Simulation summary

crystal  symmetry  case  functional  remark  calculated Eg [eV]  lab value
FeGa3  P42/mnm  -  r2SCAN+D3  -  0.6  -
MnWO4  P2/c  on the r2SCAN+U structure  G0W0 from r2SCAN+U with spin-orbit coupling  -  3.4  -
orthorhombic KY(TeO3)2  Pnma, #62  r²SCAN-relaxed geometry  r2SCANh  -  4.1  -
monoclinic Ca2AlTaO6  P2_1/c, #14  -  PBE0  -  6.7  -
EuCdGeS4  Ama2  -  r2SCAN+rVV10  -  0.4  band gap = 2.5 eV (orthorhombic)
rhombohedral Na2SrGeS4  R3c, #161  -  HSE06  -  3.8  band gap = 3.8 eV (powder, optical absorption edge)
demicheleite-(Cl) (bismuth sulfochloride)  -  using the r2SCAN-rVV10 relaxed structure  PBE0  it relaxed far from the starting structure  3.2  band gap = 1.89 eV (SbSI type)
wurtz-stannite AgCd2GaS4  -  r²SCAN-relaxed geometry  G0W0 from PBE  -  2.1  band gap = 2.28 eV (single crystal, 297 K, optical absorption edge)